Calculated properties

With PBE, we obtain for Al6P4AsSb (space group Cm) a density of 2.942 g/cm³, a mean distance to the nearest neighbour of 2.413 Å, a lattice constant a of 20.79 Å, a lattice constant b of 4.003 Å, a lattice constant c of 6.938 Å and a β of the conventional cell of 109.4 °.

Calculations on PtPb2 (space group P31m) with r2SCAN+D3(BJ) yield a volume of 25.3 Å³ per atom.

Calculations on Fe5Pt3Ni2 (space group P4/mmm, no. 123) with EAM (force field) yield a volume of 12.1 Å³ per atom.

Calculations on β-Cu2P2O7 (space group C2/m) (+1% biaxial strain in the (100) plane) with PBEsol (remark: not the ground state) yield a volume of 11.2 Å³ per atom. As measured, unstrained Cu2P2O7 (C2/m) has a volume of 10.91 Å³/atom (diffraction).

Calculations on BaPtSn (space group P-6m2) with TPSS (remark: doubtful) yield a mean Fermi velocity of 4.357 10⁵ m/s.

With PBE, we obtain for a sheet of Ti2SSe3 a density of states within about 0.2 eV of the Fermi level of 0.236 states/eV per atom.

Calculations on Au4In7Sb (space group Amm2) (at 2 GPa) with LAK yield a density of states within about 0.4 eV of the Fermi level of 0.319 states/eV per atom.

With r2SCAN+rVV10, we obtain for Sb2Te3 (space group R-3m, no. 166) (-3% biaxial strain in the (0001) plane) a lowest optical phonon at the zone centre (negative if imaginary) of 48.24 cm⁻¹.